compound, symmetry, system, theory, remark, result, observed
polar orthorhombic ZrO2 (space group 29) with a cation-site Ge fraction of 6.25%, -, "uniform switching through the tetragonal structure, (001) film, ε_biax = +2%, one quasirandom Zr30Ge2O64 cell", r2SCAN+rVV10, not checked against measurements, E_reversed − E_initial (dopants fixed in place) 8.6 meV per formula unit; spontaneous polarization P_s (half the switched charge along c) 34.8 μC/cm², -
Si diffusion along the Σ9 (221)[1-10] STGB in fcc Al, -, -, PBEsol, the same calculation in r2SCAN missed its lab check, "substitutional Si energy relative to the most stable Si site there 0.00 eV; relative energy of the substitutional Si–vacancy pair on Al sites, referenced to the most stable Si state there 0.41 eV; relative stability of the Si interstitial/interstitialcy (energy above the lowest-energy Si state there) 0.23 eV", -
defect complex of an oxygen vacancy and an added nitrogen atom near the a-HfO2/a-In3GaZn2O8 heterointerface, -, 0.5 Å from interface 1 on the amorphous In3GaZn2O8 side, HSE06, one site in one model; this method missed its lab check, "isotropic 14N hyperfine splitting constant of the atom bearing the most spin density, in the 0 charge state 27.3 MHz", -
"(100) silicon substrate, originally bare with buckled dimers in a p(2×2) pattern, that has taken up 3.4 × 10¹⁴ H atoms cm⁻²", -, "recoil ejection of SiH from the surface, 9.649 eV center-of-mass recoil of SiH along the outward normal, with its Si atom 1.39 Å below the highest atom and 3 Si-Si bonds to the substrate, cell area 1.18 nm², T = 0 K, one trajectory", r2SCAN molecular dynamics, -, m(SiH) within the atomic spheres at t = 6.85 fs 0.00 μB; m(SiH) within the atomic spheres at t = 14.2 fs 0.00 μB; m(SiH) within the atomic spheres at t = 22.88 fs 0.04 μB; m(SiH) within the atomic spheres at t = 32.7 fs 0.02 μB; m(SiH) within the atomic spheres at t = 44.52 fs 0.01 μB; m(SiH) within the atomic spheres at t = 59.79 fs 0.00 μB, -
gas-phase dissociation TiCl4(PH3)⁺ (in loosely held pieces) → TiCl4 + PH3⁺, -, -, ωB97M-V//ωB97X-D3(BJ), not checked against measurements; DFT may falsely share the charge between the ion's pieces, energy of dissociation at 0 K 0.65 eV, -
[CrO2F3]⁻ in aqueous solution, -, "singlet, trigonal-bipyramidal structure", B3LYP-D4/C-PCM with no outer waters, -, zero-point energy correction 34.2 kJ mol⁻¹; coordination number of Cr 5, -
isolated Br⁰–Mo⁰ atom pair, -, "lowest-energy electronic solution found, head-on encounter, energy as E_CM", scalar-relativistic LDA, not checked against measurements, classical turning point at 1000 eV 0.631 Å; classical turning point at 3000 eV 0.4555 Å, -
α-cristobalite SiO2(101) with 4.9 Q³ silanols/nm², -, "surface O atom (bonded to Si, and to Ta of the adsorbate; 0.3 Å below the adsorbate-free surface's top heavy atom) beside the adsorbed product of the step O-TaCl4* + SiH4 → O-TaHCl3* + SiH3Cl (earlier: TaCl5 binds at O-H and loses Cl as HCl), coverage 0.61 × 10¹⁴ cm⁻²", HSE06 ΔSCF on r2SCAN+rVV10 geometries, "its lab check passed, but had no case like this; the product may have lower forms", O 1s core-electron binding energy (CEBE) from the adsorbate-free substrate's vacuum level on a scale anchored to one measured line 537.63 eV; O 1s chemical shift referenced to the substrate's own O 1s line -0.32 eV, -
elementary step CHNC(CH3)NC* + * → CH3CNCH* + CN* on Ir(111), -, -, RPBE//rev-vdW-DF2, not checked against measurements, Δ_rE for separately adsorbed species 1.17 eV, -
c-CH2CH2CH2CH2CH2CH/Mo(110), -, -, optB88-vdW//rev-vdW-DF2, the same calculation in rev-vdW-DF2 missed its lab check, formation energy referenced to gas-phase CH4 and H2 3.54 eV, -
Fe(CO) + Br⁺ dissociation channel of isolated FeBr(CO)⁺, -, -, ωB97M-V//ωB97X-D3(BJ), not checked against measurements; a ground state's spin is unsure, energy of dissociation at 0 K 8.05 eV, -
amorphous GaZnO_x (Ga/Zn = 1/2), -, "Zn atom (neighbours O at 1.95, 1.98, 2.01 and 2.06 Å; H at 1.81 Å; nearest metal Ga at 2.89 Å; 1.81 Å from the defect) at interstitial H (charge 0; as H on metal; nearest metals Zn at 1.8 Å, Zn at 2.3 Å, Zn at 2.4 Å, Ga at 2.7 Å and Ga at 2.8 Å)", r2SCAN, a learned potential made the glass; the structure isn't a minimum in HSE06; the isotropic part lacks core polarization; this form is never the stable one in HSE06, zinc-67 isotropic hyperfine constant -27.9 MHz; principal value of A(⁶⁷Zn) with the smallest magnitude -15.2 MHz; intermediate-magnitude principal value of the ⁶⁷Zn hyperfine tensor -29.8 MHz; largest-magnitude principal value of the ⁶⁷Zn hyperfine tensor -38.7 MHz, -
Al(C2H5)3 adsorbed on Al/Ni-terminated NiAl(110) precovered with 6.4 CO per nm², -, 0.94 nm² cell, rev-vdW-DF2, -, Bader charge on the adsorbate (net) 0.11 e; adsorption-induced work function change -0.18 eV; maximum harmonic vibrational wavenumber of the adsorbate 2997 1/cm, -
tetragonal perovskite PbTiO3, -, substitutional Ge impurity at the Pb site, r2SCAN with HSE06 band edges, -, maximum stable charge state 2 e; lowest stable charge state 0.00 e, -
LiIrAl2, Fm-3m, -, RPBE, -, cell length a 6.080 Å, a = 6.006 Å (diffraction)
trigonal Cu2Al3, P-3m1, Cu_Al-V_Al pair, RPBE + transition-state theory with r2SCAN vibrations, the same calculation in r2SCAN missed its lab check on diffusion in compounds; its lowest form is Cu vacancy plus 2 × Cu on Al's site; a lower path may exist, base-10 logarithm of the c-axis defect diffusivity in cm²/s at 300 °C -11.5, -
"F_i defect in amorphous In-Ga-Zn oxide, cation ratio In:Ga:Zn = 1:4:1", -, "fluoride site at q = -1, bond lengths F–Ga 1.95 Å, F–In 2.33 and 2.38 Å, Fermi level at the CBM, relative to ½F2", HISS, a learned potential made the glass; not checked against measurements; one site in one model, energy required to form the defect in charge state -1 -4.34 eV, -
Si(CH3)2(NH2)(NHSiH3) + H2O → Si(OH)(CH3)2(NH2) + SiH3(NH2) (in water), -, "pure water as a continuum only, non-dissociated solutes at 1 mol/L", LC-ωPBE-D3(BJ)/SMD//B3LYP-D4, checked against only a few measurements, Gibbs free energy of reaction at 25 °C -37.1 kJ mol⁻¹, -
SiO2 on (001) germanium, -, Si atom (bonded to 4 O at 1.60 to 1.64 Å; 1.4 Å into the amorphous SiO2 from the interface) in a stack, PBEsol ΔSCF on HSE06 geometries, atoms' shifts narrowly missed their lab check; one small model of the interface; the frozen core made Si's shifts 12% too large in test molecules, core-level shift (CLS) of Si 2p from its mean binding energy at interior sites of the amorphous SiO2 -0.85 eV; initial-state component of the silicon 2p chemical shift from the mean peak position inside the amorphous SiO2 -0.22 eV; core-hole screening contribution to the Si 2p shift with respect to the average line in the interior of the amorphous SiO2 -0.63 eV, -
gaseous AlMe(NMe2)2, -, name: bis(dimethylamido)(methyl)aluminium, B2GP-PLYP-D3(BJ)//ωB97X-D3(BJ), -, vertical ionisation energy (VIE) 7.72 eV, -
Al(CH3CH(CH2)CH3)3* + CuI* → Al(CH3CH(CH2)CH3)3I* + Cu* on the Al-terminated θ-CuAl2(001) surface, -, -, optB88-vdW//rev-vdW-DF2, this method puts whole depositions too far uphill; the surface itself rearranges, Δ_rE for separately adsorbed species 0.16 eV, -
"P42/nmc-phase ZrO2 whose cation sites are 3.12% Sr and whose O sites are 1.56% vacant, the vacancies compensating the dopant", -, "in-plane cell vectors of the polar phase's (001) plane scaled by +1% biaxial strain, own orientation of lowest energy, one special quasi-random Zr31SrO63 cell", PBEsol, "not checked against measurements; the tetragonal cell is distorted, and is tetragonal only on average", average high-frequency dielectric constant ε_∞ 5.39, -
amorphous 3:1:1 indium-gallium-zinc oxide, -, "O atom (bonded to 2 In and 2 Zn at 1.96 to 2.18 Å), no defects, quench #2", HSE06 on r2SCAN geometries, such values missed their lab check; a learned potential made the glass, ¹⁷O quadrupole coupling C_Q (eQV_zz/h) -3.49 MHz, -
SiHCH3 adsorbed on the Co(0001) surface, -, -, r2SCAN+rVV10//rev-vdW-DF2, the same calculation in rev-vdW-DF2 missed its lab check, "reaction energy to form it from the gases CH4, SiH4 and H2 -1.07 eV", -
Pt substituted at the Ta position in non-crystalline TaN, -, mean of the per-site values, PBEsol on r2SCAN geometries, not checked against measurements; a learned potential made the glass; some hops don't start from their lowest state; some hops end in hardly any well; sites were chosen for an easy hop of the host's atom, barrier to jump into a neighbouring Ta vacancy 0.67 eV, -
WC, P-6m2, "Mn migration by the vacancy mechanism, on C's site, paired with a vacancy of C", optB86b-vdW on r2SCAN geometries, the same calculation in r2SCAN missed its lab check, E_a for diffusion at constant c_v 2.91 eV, -
amorphous InGaZnO4, -, "Zn atom (neighbours O at 1.87, 1.99, 2.06, 2.08 and 2.26 Å; nearest metal Ga at 2.90 Å), defect-free, quenched sample 5", r2SCAN, not checked against measurements; a learned potential made the glass, initial-state zinc 1s core-electron binding energy minus its mean value in the film without defects -0.27 eV, -
"AlMe3 adsorbed on fluorinated bixbyite In2O3(111), with 10.1 F per nm²", -, "not dissociated, surface concentration 0.56E14 cm-2", r2SCAN+rVV10, "not checked against measurements; partly dissociated, with a bond stretched by over 18%; one of several forms of this termination; counts from the monomer, though the vapour can be largely dimers; at best metastable, as a reacted form is lower in r2SCAN+rVV10", "adsorption energy, negative when adsorption is favourable -2.19 eV", -
"surface reaction SiH2I2_ads → SiHI2_ads + H_ads on CoSi(100), Co/Si termination", -, -, rev-vdW-DF2, this method missed its lab check; it probably has a faster way to split; an earlier saddle may be higher, transition-state energy referenced to the vapour-phase reactant -1.89 eV, -
amorphous SiO2 with an amorphous Al2O3 overlayer, -, O atom (bonded to 1 Si at 1.71 Å and 2 Al at 1.84 to 2.07 Å; 4.3 Å from the defect's centre; 0.9 Å into the amorphous Al2O3 from the interface) at an O vacancy (charge +2; 0.5 Å into the amorphous SiO2 from the interface) in a stack, r2SCAN ΔSCF on HSE06 geometries, atoms' shifts narrowly missed their lab check; one small model of the interface, O 1s CLS vs. mean BE inside defect-free a-Al2O3 2.18 eV, -
reactant complex in the gas-phase reaction of HF with Si(O)(OSiH3)2 to give SiF(OH)(OSiH3)2, -, "singlet; second reactant: a molecular model of a silanone, which is an Si=O; surface modeled: silica", ωB97X-D3(BJ), -, S − S(separated reactants) at 298 K and 1 bar -129.4 J/(mol K); net Hirshfeld charge on the first reactant moiety -0.11 e, -
hydroxylated (-111)-oriented monoclinic HfO2 surface with 2.3 × 10¹⁴ terminal and 2.3 × 10¹⁴ bridging OH per cm², -, "band of the O-H stretch of hydrogen-bonded OH bonded to two Hf (the 3rd highest in wavenumber of 3 such; one mode per cell) at the reacting site after the step (O)2HfCl2* + H2O → (O)2HfCl(OH)* + HCl (earlier: HfCl4 binds at O-H and loses Cl as HCl, then the grafted group loses Cl as HCl to another O-H), simulation cell of 1.3 nm²", rev-vdW-DF2, the product may have lower forms, mean length of the bonds involved in the stretch 1.012 Å, -